{"formula": "SnGeTe4", "case": "two-dimensional crystal", "xc": "PBEsol+D3", "work function φ [eV]": 5.03}
{"formula": "CsNa5As2", "sg": "Immm", "xc": "BEEF-vdW", "V/N [Å³/atom]": 34.3}
{"formula": "BaSi7P10", "sg": "P1", "case": "+1.6% biaxial strain in the (001) plane, other dimensions held", "xc": "r²SCAN", "total energy per atom referenced to zero strain [meV/atom]": 4.918, "average of the two in-plane principal stresses (tension taken as positive) [GPa]": 2.376}
{"formula": "Y5Ti3N8", "sg": "R-3m", "case": "+1.6% uniaxial strain along [1-100]", "xc": "r2SCAN+SOC", "DOS near E_F (about ±0.4 eV) [states/eV per atom]": 0.284}
{"formula": "SnHf2SSe5", "sg": "P3m1, no. 156", "xc": "r2SCAN+rVV10", "hole effective mass (harmonic mean over directions) [m₀]": 0.295}
{"formula": "ZrHf4S9Se", "sg": "P3m1, no. 156", "xc": "rev-vdW-DF2", "hole effective mass (harmonic mean over directions) [m₀]": 0.302}
{"formula": "HfCoSi", "sg": "R-3m", "case": "on the lattice of VCoSi", "xc": "GGA-PBEsol", "bulk modulus [GPa]": 312}
{"formula": "Al6Ag2CoRu", "sg": "P3m1, no. 156", "case": "-2.4% biaxial strain in the (10-10) plane", "xc": "HSEsol+SOC", "V/N [Å³/atom]": 15.0}
{"formula": "GaYO3", "sg": "Pm-3m, no. 221", "case": "on the lattice of LaGaO3", "xc": "WC", "electron effective mass [m₀]": 0.51}
{"formula": "Ag5Ni2RuTi2", "sg": "P4/mmm, no. 123", "xc": "PET-OMat-S (machine-learned potential)", "second-order elastic constant C44 [GPa]": 69.70, "ν_H": 0.356, "polycrystalline longitudinal elastic wave velocity v_l [km/s]": 4.310, "S-wave velocity of the polycrystalline material [km/s]": 2.036, "Debye temperature from elastic constants [K]": 272.7}
{"formula": "AgAu2Sb", "sg": "P4/mmm, no. 123", "xc": "optB88-vdW", "Fermi velocity averaged over the Fermi surface [10⁵ m/s]": 9.488, "second-order elastic constant C11 [GPa]": 107.0, "second-order elastic constant C12 [GPa]": 123.7, "second-order elastic constant C13 [GPa]": 38.78, "second-order elastic constant C33 [GPa]": 201.8, "second-order elastic constant C44 [GPa]": -1.48}
{"formula": "C3H20N4S10", "sg": "Fmm2, no. 42", "case": "at 1.5 GPa", "xc": "MACE-MPA-0+D3(BJ) (machine-learned potential)", "remark": "without LO-TO splitting", "highest optical phonon frequency at Γ [1/cm]": 3099}
{"formula": "Al2Ag3PdZr2", "sg": "P3m1, no. 156", "xc": "HSEsol", "V/N [Å³/atom]": 17.7}
{"formula": "InSnAs", "sg": "I4mm", "xc": "r²SCAN", "V/N [Å³/atom]": 25.1}
{"formula": "cobalt metagermanate", "sg": "R32, no. 155", "experiment": "CoGeO3 (C2/c): ordered moment = 4.39 μB (single crystal, for Co, 3 K, single-crystal neutron diffraction)", "xc": "AM05", "DOS near E_F (about ±0.2 eV) [states/eV per atom]": 0.703, "spin polarization around the Fermi energy [%]": -99.87, "max. atomic spin moment m_s [μB]": 2.555}
{"formula": "Au3V", "sg": "I4/mmm, no. 139", "xc": "MACE-MPA-0 (machine-learned potential)", "remark": "not the ground state; without LO-TO splitting", "highest optical phonon frequency at Γ [1/cm]": 153}
{"formula": "thionyl chloride", "sg": "P21/c, no. 14", "case": "at 1 GPa", "xc": "DD-PBE0", "calculated energy gap [eV]": 5.77}
{"formula": "nickel selenite", "sg": "Pnma, no. 62", "xc": "GGA-PBEsol", "remark": "not the ground state", "net spin moment [μB per atom]": 0.40}
{"formula": "SnZnCdSe4", "sg": "I-4, no. 82", "xc": "PET-OMat-S (machine-learned potential)", "bulk modulus [GPa]": 28}
{"formula": "Sn2SiGe2", "sg": "R3m", "xc": "TM", "DOS near E_F (about ±0.2 eV) [states/eV per atom]": 0.108}
{"formula": "FeRu2V5", "sg": "I4/mmm, no. 139", "xc": "MACE-MPA-0 (machine-learned potential)", "V/N [Å³/atom]": 13.1}
{"formula": "Al2ZnCu3", "sg": "P4/mmm, no. 123", "xc": "TM", "remark": "doubtful: it includes the strain energy of another functional's geometry", "energy relative to the Immm phase [meV/atom]": 5.92}
{"formula": "C9H11ClN2O", "sg": "P-1", "case": "at 2 GPa", "xc": "rVV10", "remark": "doubtful", "hole effective mass (harmonic mean over directions) [m₀]": 1.637}
{"formula": "Co2NiCu2", "sg": "R-3m", "xc": "r²SCAN", "net spin moment [μB per atom]": 0.84}